We ran PBEsol+DMFT on HfNi2Si2 (space group I4/mmm) (uniaxial strain ε = -2% along [001]) and found that its largest long-lived d-shell local moment in the paramagnetic state is 0.031 μ_B, its highest instantaneous on-site magnetic moment of the d electrons is 0.960 μ_B and its mass enhancement factor is 1.121.
When chalcopyrite MgSnAs2 (space group I-42d) is calculated with PET-OMAD-S (machine-learned potential), the largest normal-mode wavenumber at the simulation cell's Brillouin-zone center is 280.5 cm^-1.
We ran HSE06 on CsK2OI (space group P4/mmm) (remark: doubtful: the cell and its end members may not have kept one structure) and found that its mixing energy relative to K3OI and Cs3OI in the Pm-3m structure is 23.06 meV per atom.
Measurements on NbAu2 (P6/mmm) at ambient pressure find a volume of 16.69 Å³/atom (diffraction). We ran HSE06 on NbAu2 (space group P6/mmm) (8 GPa) and found that its cell volume per atom is 16.4 Å³ per atom.
We ran PET-MAD-S 1.6 (machine-learned potential) on Rb2CdHgSb2 (space group P-6m2) and found that its C44 is 11.47 GPa, its Poisson's ratio (Hill) is 0.221, its polycrystalline longitudinal sound velocity is 2.876 km s⁻¹, its aggregate shear-wave velocity V_S is 1.721 km s⁻¹ and its Debye temperature derived from elastic moduli is 170.3 K.
When MoPt (space group Pmma) (-1% uniaxial strain along [001]) is calculated with PBEsol, the average DOS within approximately ±0.2 eV of the Fermi level is 0.751 states/eV per atom, the Fermi velocity averaged over the Fermi surface is 3.673 10⁵ m/s, the energy relative to the unstrained structure is 2.160 meV per atom and the longitudinal stress in uniaxial tension (+) or compression (−) is -4.489 GPa.
We ran HSE06 on BeZn3Se2STe (space group Cm) and found that its theoretical density is 4.918 g/cm3, its mean nearest-neighbor separation is 2.314 Å, its a-axis length is 7.932 Å, its b lattice parameter is 7.927 Å, its unit cell dimension c is 5.615 Å and its angle between the a and c axes of the conventional cell is 90.54 deg.
We ran PET-OMAD-S (machine-learned potential) on HfZrPd2 (space group Pmmm) (remark: doubtful) and found that its cell volume per atom is 18.0 Å³ per atom.
When BaSrPtZn (space group R3m) is calculated with vdW-DF3-opt1, the average DOS within approximately ±0.2 eV of the Fermi level is 0.691 states/eV per atom.
We ran HSE06+D3(BJ) on Hf2PtSe3STe2 (space group Cm) (+3% biaxial strain in the (001) plane) and found that its theoretical bandgap is 0.78 eV.
When GaAl2B2P5 (space group R3m) (on the lattice of GaAl2B2As5) is calculated with sX-LDA, the theoretical bandgap is 1.12 eV.
We ran r2SCAN on In2AlNAs2 (space group I-4m2) and found that its a-axis length is 3.959 Å, its unit cell dimension c is 16.66 Å, its theoretical density is 5.348 g/cm3 and its mean nearest-neighbor separation is 2.344 Å.
We ran HSE06 on Cu2GaAlS3Se (space group P1) and found that its theoretical lowest direct bandgap is 2.380 eV and its orientationally averaged effective hole mass (harmonic average) is 0.550 mₑ.
When MgCd2HgSe4 (space group I-42m) ((001) biaxial strain, ε = +2.4%) is calculated with HSE06, the strain perpendicular to the (001) plane is -3.387 %.
We ran HISS on MnZnSn2O6 (space group R3) (remark: without LO-TO splitting) and found that its ω_max(Γ) is 673 cm^-1.
When BaSrSe2O6 (space group R-3) (uniaxial strain ε = +1% along [1-100]) is calculated with PBEsol (remark: without LO-TO splitting), the ω_max(Γ) is 767 cm^-1.
In the lab, unstrained AgAlSe2 (I-42d) shows a band gap of 2.5 eV. When AgAlSe2 (space group P-4m2) (+1.5% biaxial strain in the (001) plane) is calculated with RS-DDH, the theoretical lowest direct bandgap is 1.695 eV.
When HfTiN2S (space group I4mm) (-0.5% biaxial strain in the (001) plane) is calculated with LC-ωPBE+SOC, the theoretical bandgap is 6.52 eV.
When TiSnS3Te (space group P3m1) is calculated with LDA, the average DOS within approximately ±0.2 eV of the Fermi level is 0.612 states/eV per atom.
When kesterite AgCuZnSnSe4 is calculated with r2SCAN, the softest optical mode frequency at q = 0 (negative if unstable) is 41.15 cm^-1.
When TiPdS2 (space group P-6m2) is calculated with PET-OMat-S (machine-learned potential), the cell volume per atom is 18.0 Å³ per atom.
We ran r2SCAN on Zr2CoSi2 (space group Immm) and found that its cell volume per atom is 15.8 Å³ per atom.
Measurements on BaSe3 (P-421m) at ambient pressure find a band gap of 1.6 eV (powder, optical absorption edge). When BaSe3 (space group P-42_1m) (0.5 GPa) is calculated with ωB97X, the theoretical bandgap is 6.66 eV.
We ran r2SCAN+D3(BJ) on LiSc2TaO6 (space group R3) (remark: doubtful) and found that its orientationally averaged effective hole mass (harmonic average) is 2.994 mₑ.
When Sr6CuN (space group C2/m) is calculated with r2SCAN, the Cu-site bond length averaged over the 6 nearest neighbours is 3.087 Å.
We ran r2SCAN+D3(BJ)-ATM on Ca3GeO5 (space group P-43m) and found that its theoretical bandgap is 3.15 eV.
We ran r2SCAN on FePb (space group P6/mmm) and found that its cell volume per atom is 20.6 Å³ per atom.
We ran HSE06 on ZrV2C2 (space group R-3m) and found that its softest optical mode frequency at q = 0 (negative if unstable) is 137.0 cm^-1.
We ran r2SCAN+D3(BJ) on ZrPtS3Te (space group P3m1) ((0001) biaxial strain, ε = -1%) and found that its cell volume per atom is 22.6 Å³ per atom.
We ran SevenNet-l3i5 (machine-learned potential) on SrCaRhGa (space group R3m) and found that its softest optical mode frequency at q = 0 (negative if unstable) is 73.15 cm^-1.
When Na2IrNi (space group R3m) is calculated with rVV10, the cell volume per atom is 19.1 Å³ per atom.
We ran r2SCAN on Cd4ZnSeTe4 (space group I-4m2) (-1.5% biaxial strain in the (001) plane) and found that its energy relative to the unstrained structure is 2.103 meV per atom and its average in-plane normal stress (+ tensile, − compressive) is -0.703 GPa.